Simulation summary

PBEsol run on L10 NiPt finished: cell volume per atom = 12.7 Å³ per atom
PET-OMat-S (machine-learned potential) run on SnCa2PI3 [P4/mmm, No. 123] finished: G_VRH = 16.66 GPa, Hill Young's modulus EH = 42.61 GPa, elastic constant C11 = 72.38 GPa, elastic constant C12 = 9.15 GPa, elastic constant C13 = 13.99 GPa, elastic constant C33 = 69.67 GPa
PBE run on vacancy-ordered double perovskite PdCs2Cl6 finished: static εr = 6.0
LDA run on Pb2GeSn [R3m] finished: N(E) within ~0.2 eV of EF = 0.207 states/eV per atom, mean Fermi speed = 6.800 10⁵ m/s
LDA run on TiSi5N8 [I-4, No. 82] finished: ρ = 3.610 g/cm3, average nearest-neighbor distance ⟨dNN⟩ = 1.741 Å, a = 6.521 Å, c = 6.496 Å, mean bond length between the Ti site and its 4 nearest neighbours = 1.868 Å
LDA run on Sn2Pt2S7Se [P3m1] finished: electron band mass = 0.37 mₑ
PBE run on ordered Zr0.5Ti0.5O2 [P2_1/m, No. 11], -1.5% (100) biaxial strain finished: theoretical band gap Eg = 2.87 eV [experiment: unstrained Zr0.5Ti0.5O2 (alloy, Pbcn): band gap 3.65 eV (diffuse reflectance at room temperature)]
PBEsol run on ordered Hg0.5Cd0.5S [P6_3mc, No. 186] finished: G_VRH = 16.54 GPa, Hill Young's modulus EH = 45.48 GPa, elastic constant C11 = 85.31 GPa, elastic constant C12 = 53.30 GPa, elastic constant C13 = 43.90 GPa, elastic constant C33 = 94.52 GPa
PBEsol run on AgAuCuSn [P3m1], -1% biaxial strain in the (0001) plane (remark: doubtful) finished: strain-induced change in total energy = 2.062 meV atom⁻¹
PBE run on Ga5AlP6 [Cm, No. 8], +2% (100) biaxial strain finished: theoretical direct band gap = 1.356 eV
PBE run on ordered InTe0.25Se0.5S0.25 [Fmm2, No. 42] finished: cell volume per atom = 30.1 Å³ per atom
PBEsol run on Pb2GaNbO6 [P4/mmm] finished: hole conductivity effective mass (directional harmonic mean) = 0.470 mₑ, G_VRH = 92.41 GPa, Hill Young's modulus EH = 236.4 GPa, elastic constant C11 = 326.9 GPa, elastic constant C12 = 111.7 GPa
revPBE run on ordered AlP0.5As0.5 [Pm, No. 6] finished: theoretical band gap Eg = 1.36 eV
r2SCAN run on Sn2Ba3Te7 [I4/mmm, No. 139], pressure: 2 GPa (remark: doubtful) finished: N(E) within ~0.4 eV of EF = 0.280 states/eV per atom
r2SCAN run on BaMn2As2O10 [Fddd] finished: net magnetic moment μ = 0.40 Bohr magnetons per atom
PBE run on rutile GeO2 [P42/mnm], -0.8% uniaxial strain along [100] finished: cell volume per atom = 9.7 Å³ per atom [experiment: unstrained GeO2 (P42/mnm): volume 9.26 Å³/atom (diffraction)]
PBE run on SiGe [P-6m2], +0.8% biaxial strain in the (10-10) plane finished: strain-induced change in total energy = 1.518 meV atom⁻¹, direction-averaged in-plane stress σip (positive for tension) = 1.364 GPa
PBEsol run on SnGe3Se2S2 [Pm], +3% biaxial strain in the (001) plane finished: theoretical band gap Eg = 0.94 eV
revTPSS run on BiSmCuO4 [I4mm] (remark: doubtful: it includes the strain energy of another functional's geometry) finished: formation energy = -1.75 eV atom⁻¹
PBE run on ordered Hf0.5Ti0.5WO4 [Cmm2, No. 35], -0.75% (001) biaxial strain finished: cell volume per atom = 11.6 Å³ per atom
rSCAN run on SnSiO4 [Cmmm] finished: theoretical direct band gap = 3.122 eV
PBEsol run on NbHf2TiSi4 [Pmmm, No. 47], +0.8% (100) biaxial strain finished: N(E) within ~0.2 eV of EF = 0.529 states/eV per atom, strain-induced change in total energy = 1.273 meV atom⁻¹, direction-averaged in-plane stress σip (positive for tension) = 1.670 GPa
r2SCAN run on WTaTe4, freestanding sheet, +1.5% in-plane biaxial strain finished: N(E) within ~0.2 eV of EF = 0.577 states/eV per atom
PBE+U run on LiCo3Al2O8 [R3m] finished: net magnetic moment μ = 0.00 Bohr magnetons per atom